First-principles data

Within r²SCAN, La2Rh3GaSi4 (space group P-4m2) is found to have an a-axis length of 4.219 Å and a unit cell dimension c of 10.06 Å.
Experimentally, Bi2U (P4/nmm) has a = 4.445, c = 8.908 Å (tetragonal). tetragonal Bi2U (space group P4/nmm, no. 129) was studied in GGA-PBEsol (remark: not the ground state), where its a-axis length equals 4.411 Å and its unit cell dimension c equals 8.791 Å.
orthorhombic Sr3RaS4 (space group Cmmm, no. 65) was studied in r²SCAN, where its a-axis length equals 8.783 Å, its cell parameter along the b axis equals 12.40 Å and its unit cell dimension c equals 4.375 Å.
Within r²SCAN+D3(BJ), cadmium replacing gallium in 2H-GaS (1 in 16) is found to have an a-axis length of 3.613 Å, a unit cell dimension c of 15.27 Å, an average distance from the dopant site to its 4 nearest neighbors of 2.500 Å and a change in cell volume per atom of 0.324 %.
orthorhombic GaFe2Mn (space group Immm, no. 71) was studied in GGA-PBEsol, where its a-axis length equals 2.947 Å, its cell parameter along the b axis equals 3.980 Å, its unit cell dimension c equals 7.887 Å, its density equals 8.483 g/cm3, its average nearest-neighbor distance equals 2.427 Å and its min. internuclear distance equals 2.411 Å.
Within r²SCAN, tetragonal ZrCo2Ge2 (space group I4/mmm, no. 139) is found to have an a-axis length of 3.794 Å, a unit cell dimension c of 9.982 Å, a density of 8.191 g/cm3, an average nearest-neighbor distance of 2.418 Å and a min. internuclear distance of 2.286 Å.
Al substituting for Zn (site 1 of 2) in MgCd3Zn2O6 (space group Pm) (1 in 4) was studied in r²SCAN, where its a-axis length equals 5.836 Å, its cell parameter along the b axis equals 3.351 Å, its unit cell dimension c equals 8.474 Å, its average distance from the dopant site to its 4 nearest neighbors equals 1.820 Å and its change in cell volume per atom equals -0.708 %.
In the lab, Mg2CaN2 (P-3m1) shows a = 3.54, c = 6.091 Å. trigonal Mg2CaN2 (space group P-3m1, no. 164) was studied in r²SCAN, where its a-axis length equals 3.530 Å and its unit cell dimension c equals 6.058 Å.
Within r²SCAN, antimony replacing phosphorus (site 5 of 6) in monoclinic ordered Ta0.25Nb0.75As0.25P0.75 (space group Cm, no. 8) (1 in 12) is found to have an a-axis length of 15.37 Å, a cell parameter along the b axis of 3.411 Å, a unit cell dimension c of 12.06 Å, an average distance from the dopant site to its 6 nearest neighbors of 2.690 Å and a change in cell volume per atom of 2.034 %.
Manganese replacing scandium in hexagonal Ga2Cu3Sc (space group P6_3/mmc, no. 194) (1 in 6) was studied in r²SCAN, where its a-axis length equals 4.133 Å, its unit cell dimension c equals 11.59 Å, its average distance from the dopant site to its 14 nearest neighbors equals 2.852 Å and its change in cell volume per atom equals -0.861 %.
Within r²SCAN, arsenic replacing indium in cubic InPd3 (space group Pm-3m, no. 221) (1 in 8) is found to have an a-axis length of 3.995 Å, an average distance from the dopant site to its 12 nearest neighbors of 2.791 Å and a change in cell volume per atom of -0.765 %.
VTiTaC3 (space group P3m1) was studied in r²SCAN, where its a-axis length equals 3.067 Å and its unit cell dimension c equals 7.425 Å.